Computed values

With PBE+D3, we obtain for the BiSr2(100) surface (space group I4/mmm) (film 5.0 angstroms in thickness) (remark: doubtful: it includes the strain energy of another functional's geometry) a surface energy γ of 0.50 J/m². With r²SCAN, we obtain for AlGaIn4N6 (space group Cm) a computed largest gap near EF of 0.679 eV and a computed E_gap (HOMO-LUMO) of 0.679 eV. Calculations on FeB-type HfSi with PBE yield a unit-cell parameter a of 6.897 angstrom, a b-axis length of 3.792 angstrom, a c-axis lattice parameter of 5.245 angstrom, a D_calc of 10.00 g cm⁻³, a mean distance to the closest neighbouring atom of 2.590 angstrom and a smallest interatomic separation of 2.470 angstrom. In experiments on HfSi (Pnma), a = 6.889, b = 3.772, c = 5.223 Å (diffraction, on the paper's own axes) and the density is 10.27 g/cm³ (FeB type). With SevenNet-0 (machine-learned potential), we obtain for Ga_Mg (4-fold site) in AlIMg2N2 (space group I-4m2) (1 of 10 replaced) a ΔE_sub of 0.35 eV. Calculations on the D011 Al3Ni(010) surface (film 11.0 angstroms in thickness) with optB88-vdW yield a DOS within ~0.2 eV of EF of 0.342 states/eV per atom. With HSE06@PBE, we obtain for the Al3AsPSb(010) surface (space group Cm) (film 8.2 angstroms in thickness) a computed lowest direct bandgap of 1.958 eV. With PBEsol, we obtain for the (11-20) surface of Y2Sc2Si3 (space group P-6m2) (9.4 Å film) a mean distance to the closest neighbouring atom of 2.636 angstrom, a geometric slab thickness excluding atomic radii of 7.874 angstrom and a smallest interatomic separation of 2.501 angstrom. With PBE, we obtain for ordered Sn0.25Si0.25Ge0.5 (space group P-4m2) a DOS within ~0.4 eV of EF of 0.059 states/eV per atom. With HSE06@PBE, we obtain for the AsGaIn2P2(010) surface (space group Imm2) (film 18.4 angstroms in thickness) a computed lowest direct bandgap of 1.402 eV. With HSE06, we obtain for the InO3Sc(10-11) surface (space group R-3) (film 13.2 angstroms in thickness) a computed lowest direct bandgap of 4.133 eV. With PBEsol, we obtain for Sn substituting for Al in MgScAlO4 (space group R3m) (under +0.5% of biaxial strain in the (0001) plane (on the ordered crystal's own axes), 1 in 4) (remark: doubtful: it includes the strain energy of another functional's geometry) a ΔE_sub of 6.34 eV. With MACE-MPA-0+D3(BJ) (machine-learned potential), we obtain for the ordered Hf0.5Ti0.5O2(010) surface (space group P21212) (film 5.1 angstroms in thickness) a surface energy γ of 1.27 J/m². With EAM (force field), we obtain for WAu3 (space group Fm-3m) (remark: doubtful: the cell and its end members may not have kept one structure) a ΔE_mix vs. Im-3m Au and Im-3m W of 416.1 meV per atom. With PW91, we obtain for Cd_Ga (site 3 of 3) in ordered In0.5Ga0.5P (space group P3m1) (dopant: Cd, 16.7%) a computed E_gap (HOMO-LUMO) of 0.000 eV. Calculations on RhRu3 (space group P-6m2) (ε_biaxial = -0.5%, strain plane (0001)) with RPBE yield a DOS within ~0.4 eV of EF of 0.949 states/eV per atom. Calculations on S_N (site 3 of 5) in Al3Ga3N5P (space group P3m1) (1 of 15 replaced) with PBEsol yield a DOS within ~0.4 eV of EF of 0.136 states/eV per atom. Calculations on TiMo2WGe8 (space group Pm) with PBEsol yield a DOS within ~0.4 eV of EF of 0.349 states/eV per atom and a mixing energy relative to TiMo3Ge8 and TiW3Ge8 in the Pm structure of -0.438 meV per atom. With HSE06, we obtain for Va_Te[0] (next to 2 Bi and 1 Sb) in a sheet of BiSbTe3 (20-atom host supercell) (remark: doubtful) an E_vac − E_CBM of 4.29 eV. Calculations on the marcasite-type FeSe2(010) surface (space group Pnnm) (film 14.5 angstroms in thickness) with r²SCAN (remark: doubtful) yield a mean distance to the closest neighbouring atom of 2.335 angstrom, a geometric slab thickness excluding atomic radii of 13.06 angstrom and a smallest interatomic separation of 2.252 angstrom. Calculations on Al3CuTi2 (space group Cm) with SevenNet-0 (machine-learned potential) yield a Voigt–Reuss–Hill shear modulus of 26.69 GPa, a polycrystalline Young's modulus (Hill) of 74.07 GPa, a Poisson's ratio νH in the Hill approximation of 0.388, a polycrystalline longitudinal sound velocity of 5.781 km s⁻¹, an aggregate shear-wave velocity VS of 2.477 km s⁻¹ and a Debye temperature (elastic) of 335.8 K. With PBEsol, we obtain for Al3BN4 (space group P-43m) an average volume per atom of 9.2 Å3/atom. With PET-OMAD-S (machine-learned potential), we obtain for AlGaIn2S2Te2 (space group C2) (remark: doubtful: the cell and its end members may not have kept one structure) a mixing energy relative to InGaSTe and InAlSTe in the C2 structure of 66.45 meV per atom. Calculations on Va_Sn[0] in stannite CoCu2S4Sn (32-atom host supercell) with PBEsol (remark: doubtful: the moment doesn't fit the electron count, so bands are partly filled on this k-mesh) yield a computed E_gap (HOMO-LUMO) of 0.000 eV. With r²SCAN, we obtain for the AlInO3(10-10) surface (space group P63/mmc) (film 11.3 angstroms in thickness) a surface energy γ of 1.17 J/m². With LDA, we obtain for the (001) surface of HfZrO4 (space group P21/c) (8.0 Å film) an ionization potential (IP) of 6.66 eV. Calculations on As_P in NbP (space group I41md) ((001)-oriented, in-plane biaxial strain of -2%, 1 of 18 sites doped) with PET-OMAD-S (machine-learned potential) yield a ΔE_sub of 0.84 eV. Calculations on the O3SrZr(100) surface (space group Pnma) (film 5.8 angstroms in thickness) with PET-MAD-S 1.6 (machine-learned potential) yield a surface energy γ of 1.23 J/m². With PET-MAD-S 1.6 (machine-learned potential), we obtain for V substituting for Os in OsO2 (space group P42/mnm) (1 in 8) a ΔE_sub of -4.05 eV. Calculations on the ferroelectric orthorhombic O2Zr(100) surface (film 8.0 angstroms in thickness) with HSE06@PBE yield a computed E_gap of 5.59 eV. Measurements on bulk O2Zr (P21/c) find a band gap of 5.5 eV. Calculations on the ordered Sn0.25Si0.75(010) surface (space group Fmm2) (19.3 Å layer with hydrogen surface passivation) with rSCAN yield an ionization potential (IP) of 4.46 eV. Calculations on Al_Fe in B2CoFe (space group Pmn21) (dopant: Al, 12.5%) with LDA yield a DOS within ~0.4 eV of EF of 0.580 states/eV per atom, a spin polarization near the Fermi level of -21.86 %, a total spin magnetic moment of the cell of 2.73 μB and a largest on-site spin moment of 0.883 μB. Calculations on HfN7Nb2Zr4 (space group C2/m) with PBE yield an average distance between Nb and its 6 nearest neighbours of 2.274 angstrom.